At the DFT-r2SCAN level, Cu2SiS2Se (Imm2) shows a cell length a of 3.744 Å, a b-axis lattice constant of 11.05 Å, a lattice parameter c of 5.372 Å, a mass per unit volume of 4.458 g cm⁻³ and a mean nearest-neighbour distance of 2.205 Å.

According to DFT-r2SCAN, half-Heusler HfPdSn has a cell length a of 6.318 Å, a mass per unit volume of 10.63 g cm⁻³, a mean nearest-neighbour distance of 2.736 Å, a shortest center-to-vertex distance in the Pd coordination polyhedron of 2.736 Å and a maximum distance from Pd to its first-shell neighbors of 2.736 Å. As measured, HfPdSn (F-43m) has a = 6.299 Å (diffraction).

According to DFT-r2SCAN, Sc2Ag3 (I4/mmm) has a cell length a of 3.504 Å, a lattice parameter c of 15.60 Å, a mass per unit volume of 7.168 g cm⁻³ and a mean nearest-neighbour distance of 2.911 Å.

According to DFT-r2SCAN, CsBrF2 (Pnnm) (+1.5% biaxial strain in the (010) plane) has a cell length a of 5.960 Å, a b-axis lattice constant of 7.612 Å, a lattice parameter c of 4.992 Å, a mass per unit volume of 3.678 g cm⁻³, a mean nearest-neighbour distance of 2.251 Å and a shortest center-to-vertex distance in the F coordination polyhedron of 1.974 Å.

At the DFT-r2SCAN level, In3BN3P (#156) ((11-20) plane strained biaxially by +2%) shows a cell length a of 3.489 Å, a lattice parameter c of 11.74 Å, a mass per unit volume of 5.842 g cm⁻³, a mean nearest-neighbour distance of 2.005 Å, a shortest center-to-vertex distance in the In coordination polyhedron of 2.161 Å and a maximum distance from In to its first-shell neighbors of 2.175 Å.

At the DFT-HSE06 level, Ca2SnO4 (#55) ((001) plane strained biaxially by -3%) shows a cell length a of 5.565 Å, a b-axis lattice constant of 9.449 Å, a lattice parameter c of 3.323 Å, a mass per unit volume of 4.997 g cm⁻³, a mean nearest-neighbour distance of 2.119 Å and a shortest center-to-vertex distance in the Ca coordination polyhedron of 2.289 Å. In the lab, Ca2SnO4 (Pbam) shows a = 5.754, b = 9.702, c = 3.266 Å (diffraction, on the paper's own axes).

According to DFT-r2SCAN, NaZn2AlS4 (I-42m) has a cell length a of 5.709 Å, a lattice parameter c of 10.34 Å, a mass per unit volume of 3.045 g cm⁻³ and a mean nearest-neighbour distance of 2.329 Å.

According to DFT-r2SCAN, Sn2Si3C4Ge (R3m) (at 3 GPa) has a cell length a of 3.393 Å, a lattice parameter c of 42.75 Å, a mass per unit volume of 5.171 g cm⁻³, a mean nearest-neighbour distance of 1.998 Å, a shortest center-to-vertex distance in the Sn coordination polyhedron of 2.117 Å and a maximum distance from Sn to its first-shell neighbors of 2.209 Å.

According to DFT-r2SCAN, Mg4Rh2SnGe (#187) has a cell length a of 4.404 Å, a lattice parameter c of 8.723 Å, a mass per unit volume of 5.603 g cm⁻³ and a mean nearest-neighbour distance of 2.705 Å.

According to DFT-r2SCAN, TiSiC2 (Pmc21) has a cell length a of 3.233 Å, a b-axis lattice constant of 5.875 Å, a lattice parameter c of 4.824 Å, a mass per unit volume of 3.623 g cm⁻³ and a mean nearest-neighbour distance of 1.909 Å.

According to DFT-r2SCAN, Sc4PAsSb2 (#10) has a cell length a of 6.841 Å, a b-axis lattice constant of 3.954 Å, a lattice parameter c of 6.998 Å, a mass per unit volume of 4.912 g cm⁻³, a mean nearest-neighbour distance of 2.764 Å and a β (conventional cell) of 109.0 deg.

At the DFT-PBEsol level, Ca2Zn2SiGe (#187) shows a cell length a of 4.217 Å, a lattice parameter c of 8.043 Å, a mass per unit volume of 4.178 g cm⁻³ and a mean nearest-neighbour distance of 2.673 Å.

According to DFT-r2SCAN, Ta2CrRu (#123) has a cell length a of 3.109 Å, a lattice parameter c of 6.257 Å, a mass per unit volume of 14.14 g cm⁻³ and a mean nearest-neighbour distance of 2.680 Å.

At the DFT-r2SCAN level, LuS2 (C2/m) shows a cell length a of 8.731 Å, a b-axis lattice constant of 4.147 Å, a lattice parameter c of 7.194 Å, a mass per unit volume of 6.125 g cm⁻³, a mean nearest-neighbour distance of 2.473 Å and a β (conventional cell) of 95.39 deg.

At the DFT-r2SCAN level, Ca4PAsBr2 (#10) shows a cell length a of 7.392 Å, a b-axis lattice constant of 4.267 Å, a lattice parameter c of 7.452 Å, a mass per unit volume of 3.189 g cm⁻³, a mean nearest-neighbour distance of 2.937 Å and a β (conventional cell) of 109.3 deg.

According to r2SCAN+D3(BJ), TiSnS4 (#164) ((0001) plane strained biaxially by +0.75%) has a cell length a of 3.571 Å, a lattice parameter c of 11.58 Å, a mass per unit volume of 3.830 g cm⁻³, a mean nearest-neighbour distance of 2.501 Å, a shortest center-to-vertex distance in the S coordination polyhedron of 2.457 Å and a maximum distance from S to its first-shell neighbors of 2.545 Å.

According to DFT-r2SCAN, Ag2CdSe4 (#88) (at 6 gigapascals) has a cell length a of 6.323 Å, a lattice parameter c of 14.67 Å, a mass per unit volume of 7.291 g cm⁻³, a mean nearest-neighbour distance of 2.523 Å, a shortest center-to-vertex distance in the Ag coordination polyhedron of 2.580 Å and a maximum distance from Ag to its first-shell neighbors of 2.640 Å.

At the DFT-r2SCAN level, PtAg3Zn4 (#123) shows a cell length a of 2.925 Å, a mass per unit volume of 10.67 g cm⁻³ and a mean nearest-neighbour distance of 2.706 Å.

According to DFT-r2SCAN, KAgAsCl6 (#5) has a cell length a of 7.054 Å, a b-axis lattice constant of 11.37 Å, a mass per unit volume of 2.739 g cm⁻³, a mean nearest-neighbour distance of 2.480 Å and a β (conventional cell) of 95.04 deg.

According to DFT-r2SCAN, ZnSiN2 (P3m1) (at 12 GPa) has a cell length a of 2.985 Å, a lattice parameter c of 5.137 Å, a mass per unit volume of 5.090 g cm⁻³, a mean nearest-neighbour distance of 1.752 Å, a shortest center-to-vertex distance in the Zn coordination polyhedron of 1.914 Å and a maximum distance from Zn to its first-shell neighbors of 2.033 Å.

According to DFT-r2SCAN, SrCaRh4Sn4 (#65) (under uniaxial strain of -1.5% in the [001] direction) has a cell length a of 6.248 Å, a b-axis lattice constant of 11.48 Å, a lattice parameter c of 6.138 Å, a mass per unit volume of 7.648 g cm⁻³, a mean nearest-neighbour distance of 2.753 Å and a shortest center-to-vertex distance in the Sn coordination polyhedron of 2.587 Å.

At the DFT-HSE06 level, LuTaSe4 (#13) (under uniaxial strain of -3% in the [010] direction) shows a cell length a of 6.534 Å, a b-axis lattice constant of 6.734 Å, a lattice parameter c of 6.811 Å, a mass per unit volume of 7.674 g cm⁻³, a mean nearest-neighbour distance of 2.564 Å and a shortest center-to-vertex distance in the Lu coordination polyhedron of 2.858 Å.

At the r2SCAN+D3(BJ) level, LaH2I (#166) shows a cell length a of 4.103 Å, a lattice parameter c of 34.16 Å, a mass per unit volume of 5.358 g cm⁻³, a mean nearest-neighbour distance of 2.605 Å, a shortest center-to-vertex distance in the H coordination polyhedron of 2.376 Å and a maximum distance from H to its first-shell neighbors of 2.762 Å.

According to DFT-r2SCAN, GaSb (#166) (under uniaxial strain of +1% in the [0001] direction) has a cell length a of 4.336 Å, a lattice parameter c of 21.56 Å, a mass per unit volume of 5.434 g cm⁻³, a mean nearest-neighbour distance of 2.575 Å, a shortest center-to-vertex distance in the Ga coordination polyhedron of 2.479 Å and a maximum distance from Ga to its first-shell neighbors of 2.671 Å. Experiment gives unstrained GaSb (cubic, F-43m) a density of 5.61 g/cm³.

At the DFT-PBEsol level, CaCoMnGe2 (#119) ((001) plane strained biaxially by +0.5%) shows a cell length a of 3.946 Å, a lattice parameter c of 10.45 Å, a mass per unit volume of 6.109 g cm⁻³, a mean nearest-neighbour distance of 2.507 Å, a shortest center-to-vertex distance in the Co coordination polyhedron of 2.363 Å and a maximum distance from Co to its first-shell neighbors of 2.363 Å.

At the DFT-r2SCAN level, Ba2SrCa7Mg2 (I4mm) shows a cell length a of 5.874 Å, a lattice parameter c of 30.50 Å, a mass per unit volume of 2.182 g cm⁻³ and a mean nearest-neighbour distance of 3.742 Å.

At the rVV10 level, HSbS2 (C2/m) shows a cell length a of 14.62 Å, a b-axis lattice constant of 3.997 Å, a lattice parameter c of 5.966 Å, a mass per unit volume of 3.585 g cm⁻³, a mean nearest-neighbour distance of 1.911 Å and a β (conventional cell) of 96.71 deg.

At the DFT-r2SCAN level, GaAl5P3As3 (P3m1) shows a cell length a of 3.932 Å, a lattice parameter c of 19.41 Å, a mass per unit volume of 3.337 g cm⁻³ and a mean nearest-neighbour distance of 2.396 Å.

According to DFT-HSE06, Cs2PtC2 (#164) has a cell length a of 5.714 Å, a lattice parameter c of 5.230 Å, a mass per unit volume of 5.445 g cm⁻³ and a mean nearest-neighbour distance of 2.240 Å. When it is measured, a = 5.63, c = 5.229 Å (diffraction).

At the DFT-r2SCAN level, SrPtAl2 (R-3m) shows a cell length a of 4.312 Å, a lattice parameter c of 17.16 Å, a mass per unit volume of 6.068 g cm⁻³ and a mean nearest-neighbour distance of 2.754 Å.

At the DFT-HSE06 level, Ba3Hf2O7 (#139) shows a cell length a of 4.173 Å, a lattice parameter c of 21.76 Å, a mass per unit volume of 7.719 g cm⁻³ and a mean nearest-neighbour distance of 2.250 Å.

According to DFT-r2SCAN, Fr2MnI2Cl4 (#139) ((001) plane strained biaxially by -1%) has a cell length a of 8.046 Å, a lattice parameter c of 9.644 Å, a mass per unit volume of 4.769 g cm⁻³, a mean nearest-neighbour distance of 2.719 Å, a shortest center-to-vertex distance in the Mn coordination polyhedron of 2.280 Å and a maximum distance from Mn to its first-shell neighbors of 2.280 Å.